We ran HLE17 on 3R-molybdenum(IV) selenide (remark: doubtful) and found that its electron effective mass is 0.76 electron masses. In the lab, MoSe2 (1H monolayer, P63/mmc) shows an electron mass of 0.8 m_e (monolayer, temperature dependence of Shubnikov-de Haas oscillation amplitude).

We ran MACE-MPA-0 (machine-learned potential) on Mg2TiS4 (P-3m1) and found that its elastic constant C44 is 18.39 GPa, its Poisson's ratio (Hill average) is 0.318, its longitudinal speed of sound in a polycrystal is 5.423 km/s, its transverse speed of sound in a polycrystal is 2.803 km/s and its elastic Debye temperature is 336.4 K.

When Fe3Co3Ni (I4mm) is calculated with DFT-HSE06, the calculated band gap is 0.00 eV.

We ran DFT-PBEsol on La3CP (Cmcm) (remark: without LO-TO splitting) and found that its highest zone-center phonon is 360 cm⁻¹.

When trigonal Te (P3121) is calculated with DFT-PBEsol, the volume is 32.0 Å³ per atom. When it is measured, the volume is 33.99 Å³/atom (diffraction).

When Zn4S2SeTe (P3m1) is calculated with DFT-PBEsol, the density is 4.995 g/cm³, the mean distance to the nearest neighbour is 2.386 Å, the lattice constant a is 3.962 Å, the lattice constant c is 13.02 Å and the mean distance from the Zn site to its 4 nearest neighbours is 2.435 Å.

When BaMoV2O8 (P-3m1) is calculated with MS2, the magnetic moment is 0.17 μB per atom.

We ran DFT-r2SCAN on Mo2Co4PtGeSi4 (I4mm) (remark: doubtful: it includes the strain energy of another functional's geometry) and found that its formation energy is -0.20 eV per atom.

We ran DFT (LDA) on Sc2TeSe (P4/mmm) and found that its bulk modulus is 85 GPa.

When Cu2Bi2ZrO4Se2 (I4/mmm) is calculated with LDA+U, the hole mass (harmonic mean over directions) is 0.607 m_e.

We ran DFT-r2SCAN on MoCo5 (Cmmm) (ε_biax = +3% in the (100) plane, all other strains zero) and found that its magnetic moment is 1.35 μB per atom.

We ran DFT-HSE06 on C4H12F4O2Te2Pb2 (P-1) (under 4.5 GPa pressure) and found that its calculated smallest direct gap is 4.196 eV.

When CaTi2In4 (I4/mmm) is calculated with DFT-PBEsol, the volume is 21.5 Å³ per atom.

We ran DFT-HSE06 on CsKSb3 (Fmmm) and found that its calculated smallest direct gap is 0.292 eV.

When C11H12FIN4O3 (P1) (under 2 GPa pressure) is calculated with HSE06+D3(BJ) (remark: doubtful), the hole mass (harmonic mean over directions) is 1.917 m_e.

We ran rev-vdW-DF2 on ZrHfSnS6 (P3m1) and found that its electron effective mass is 0.54 electron masses.